{"compound": "t-Te", "lab value": "shear modulus = 16 GPa (trigonal), Young's modulus = 41 GPa, C11 = 33 GPa, C12 = 9 GPa (single crystal, 293 K, ultrasonic), C13 = 24.5 GPa (single crystal), C33 = 71.7 GPa (trigonal, single crystal, 298 K)", "method": "PBEsol+D3", "remark": "doubtful", "G_VRH [GPa]": 30.33, "VRH Young's modulus [GPa]": 75.13, "elastic stiffness coefficient c11 [GPa]": 74.72, "elastic stiffness coefficient c12 [GPa]": 15.60, "elastic stiffness coefficient c13 [GPa]": 43.85, "elastic stiffness coefficient c33 [GPa]": 99.79}
{"compound": "AuCu3O8", "space_group": "Amm2", "method": "PBE+D3", "remark": "doubtful: it includes the strain energy of another functional's geometry", "formation enthalpy [eV per atom]": 0.0}
{"compound": "monoclinic Ba2SrTi3O9", "space_group": "Pm", "system": "+1.6% biaxial strain parallel to (001), zero out-of-plane strain", "method": "PBE", "calculated band gap [eV]": 2.3}
{"compound": "orthorhombic ZrAl2Ge", "space_group": "Pmm2", "method": "PBE", "calculated band gap [eV]": 0.0}
{"compound": "monoclinic YGa2Al3N6", "space_group": "Cm", "method": "PET-OMat-S (machine-learned potential)", "lowest zone-centre optic mode frequency (negative when imaginary) [cm-1]": 100.8}
{"compound": "hexagonal LiGd2ZnIn2", "space_group": "P-6m2", "method": "WC", "magnetic moment [μB/atom]": 2.6}
{"compound": "BP", "space_group": "P-6m2", "lab value": "BP (F-43m): shear modulus = 136 GPa, Young's modulus = 324 GPa, Poisson's ratio = 0.19", "method": "rVV10", "G_VRH [GPa]": 43.96, "VRH Young's modulus [GPa]": 108.6, "ΔE relative to P63/mmc [meV atom⁻¹]": 3.34, "Poisson's ratio (Hill)": 0.235}
{"compound": "trigonal PbZnSSe", "space_group": "P3m1", "method": "PBE", "electron effective mass [m_e]": 0.39}
{"compound": "monoclinic ordered Sn0.25Si0.75O2", "space_group": "C2", "method": "rigid-ion Morse (force field)", "average volume per atom [Å³/atom]": 15}
{"compound": "HfCo3C2", "space_group": "P6/mmm", "system": "on the lattice of HfCo3B2", "method": "PBE", "magnetic moment [μB/atom]": 0.0}
{"compound": "WGeSi", "space_group": "Pmc21", "method": "SCAN", "average DOS within approximately ±0.4 eV of the Fermi level [states/eV per atom]": 0.096}
{"compound": "β-MgPd3", "method": "LDA", "average volume per atom [Å³/atom]": 14}